| crystal | symmetry | measured | theory | result |
|---|---|---|---|---|
| ScSbSeTe2 | No. 44 | - | DFT (PBE) | E_form -0.5 eV/atom |
| dhcp aluminium | - | Al (Fm-3m): volume 16.41 Å³/atom (diffraction) | PET-OMat-S (machine-learned potential) | atomic volume 16 Å3/atom |